Within PBEsol, ScInN2 (#115) is found to have a calculated density of 5.283 g cm⁻³, a mean nearest-neighbour (NN) spacing of 2.107 Å, a cell parameter a of 3.493 Å, a lattice parameter c of 4.836 Å and a mean distance between the scandium site and the 4 closest atoms of 2.088 Å.
α-B (R-3m) (-3% biaxial strain in the (0001) plane, other dimensions held) was studied in r²SCAN0, where its calculated energy gap equals 2.12 eV. Experimentally, unstrained B (phase not stated) has a band gap of 1.55 eV (298 K).
GaInPAs (#156) was studied in r2SCAN, where its calculated energy gap equals 0.78 eV.
hexagonal close-packed lanthanum ((10-10) plane strained biaxially by -1.5%) was studied in PBEsol+SOC, where its density of states within about 0.2 eV of the Fermi energy equals 1.850 states/eV per atom.
Within PBE0@PBE, antifluorite sodium selenide is found to have a calculated direct gap E_g,dir of 3.621 eV.
γ-vanadium dihydride ((001) plane strained biaxially by -0.5%) was studied in PET-OMat-S (machine-learned potential), where its average volume per atom equals 6.2 A^3/atom. When unstrained VH2 (Fm-3m) is measured, the volume is 6.49 Å³/atom (diffraction).
Mo2Ti (#139) was studied in PET-OMat-S (machine-learned potential), where its lowest Γ-point phonon frequency excluding acoustic modes (imaginary reported as negative) equals 203.9 cm⁻¹.
TiW2 (P-3m1) was studied in PBEsol, where its density of states within about 0.2 eV of the Fermi energy equals 1.034 states/eV per atom, its avg. Fermi velocity v_F equals 3.826 10⁵ m/s, its direction-averaged Drude plasma frequency equals 6.076 eV, its ω_p (basal plane) equals 6.181 eV, its c-axis Drude plasma frequency equals 5.861 eV and its ρ_0λ averaged over transport directions equals 6.664 10⁻¹⁶ Ω m².
Within r2SCAN, rock-salt KCl (Fm-3m) is found to have a bulk elastic modulus of 18 GPa. In experiments on it, the bulk modulus is 17.35 GPa (NaCl structure, ultrasonic).
ZB gallium arsenide (+1.5% shear, axes [110] and [001]) was studied in GFN1-xTB (tight binding), where its energy relative to the unstrained structure equals 0.592 meV atom⁻¹ and its stress in shear equals 0.535 GPa.
alpha-titanium ((0001) plane strained biaxially by +1.6%) was studied in WC, where its density of states within about 0.2 eV of the Fermi energy equals 1.071 states/eV per atom, its avg. Fermi velocity v_F equals 2.736 10⁵ m/s, its energy relative to the unstrained structure equals 5.539 meV atom⁻¹ and its mean in-plane stress (negative in compression) equals 3.337 GPa.
gold (Au) (#225) (at 2 gigapascals) was studied in PBEsol, where its λ equals 0.157 and its electron mean free path at room temperature equals 38.25 nm. When Au (Fm-3m) at ambient pressure is measured, the electron–phonon coupling constant is 0.13 (femtosecond pump-probe reflectivity).
GaBP2 (#160) was studied in PBE+D3(BJ) (remark: doubtful), where its orientationally averaged electronic relative permittivity ε_r,∞ equals 10.47 and its direction-averaged n(0) equals 3.236.
Within PBEsol, delafossite copper gallium oxide (#166) (at 10 gigapascals) is found to have a VRH shear modulus G of 61.09 GPa, a modulus of elasticity (Hill average) of 167.1 GPa, an elastic stiffness c11 of 295.9 GPa, an elastic stiffness c12 of 116.1 GPa and an elastic stiffness c13 of 142.7 GPa.
Within PBEsol, alpha-aluminum fluoride (remark: without LO-TO splitting) is found to have a highest phonon wavenumber at q = 0 (without LO–TO splitting) of 694 cm⁻¹.
B2AlP2As (P3m1) was studied in MACE-MPA-0 (machine-learned potential) (remark: doubtful: it relaxed to a cell whose proportions differ from the given one's by over 8%), where its average volume per atom equals 14.6 A^3/atom.
Within r2SCAN, HfTa3C4 (#123) is found to have an E_f of -0.85 eV atom⁻¹.
fluorite cadmium fluoride was studied in PBEsol (remark: without LO-TO splitting), where its highest phonon wavenumber at q = 0 (without LO–TO splitting) equals 304 cm⁻¹. In experiments on it, the highest zone-centre phonon is 315 cm⁻¹ (300 K, Raman scattering).
full-Heusler Ga2IrLi (at 9 gigapascals) was studied in PBEsol, where its average volume per atom equals 12.9 A^3/atom. Measurements on Ga2IrLi (Fm-3m) at ambient pressure find a volume of 13.53 Å³/atom (diffraction).
CaScSiH (P-6m2) was studied in r2SCAN, where its density of states within about 0.2 eV of the Fermi energy equals 0.078 states/eV per atom.
Cu2LiGe (#225) was studied in PBEsol, where its elastic stiffness c44 equals 89.83 GPa and its ν_H equals 0.308.
Within PBEsol, MoSi2-type Au2Al (#139) is found to have an average volume per atom of 16.1 A^3/atom.
Within PBEsol, copper indium diselenide (CuInSe2) (#166) is found to have a lowest Γ-point phonon frequency excluding acoustic modes (imaginary reported as negative) of 62.97 cm⁻¹.
Within PBEsol, Al2TaNb (#139) is found to have a calculated energy gap of 0.00 eV.